compound  symmetry  system  theory  remark  work function φ [eV]  measured
GeSbTe3  -  sheet  DFT-r2SCAN  doubtful  5.01  -
orthorhombic Ti5Te  Cmmm, No. 65  (100) slab, 8.1 Å film  DFT-r2SCAN  -  3.88  -
tetragonal TiPt3  I4/mmm, No. 139  (100) slab, 3.9 Å film  DFT-PBEsol  -  5.07  TiPt3 (Pm-3m): work function = 5.02 eV (single crystal, (111) face, ultraviolet photoelectron spectroscopy)
tetragonal BaFe2Si2  I4/mmm, No. 139  (101) slab, 7.6 Å film  DFT-HSE06  doubtful  3.23  -
cubic Y2PdGa  Fm-3m, No. 225  (110) slab, 12.4 Å film  r2SCAN+D3(BJ)-ATM  -  3.47  -
Sr3Cu2In4  C2/m  (110) surface, 8.6 Å film  AM05  doubtful: the cells may differ in a second way, such as a distortion that only some of them made, so their differences needn't come from the stated change  2.47  -
Sc2PTe2  R-3m  sheet, 1 layer  r2SCAN-L  -  5.56  -
rhombohedral Ti3Mo2  R-3m, No. 166  (0001) slab, 13.7 Å film  HSE12s  -  3.56  -
hexagonal MoGe2  P6222, No. 180  (0001) slab, 13.5 Å film  MS0  -  4.27  -
Sc3RhCo2Ge3  Amm2  (010) surface, 16.6 Å film  r2SCAN+rVV10  -  3.76  -
PtSbSe  Pmn21  (100) surface, 10.2 Å film  SCAN+rVV10  -  4.91  -
tetragonal Y4Au3Zn  P4/mmm, No. 123  (110) slab, 10.1 Å film  DFT-HSE06  -  3.42  -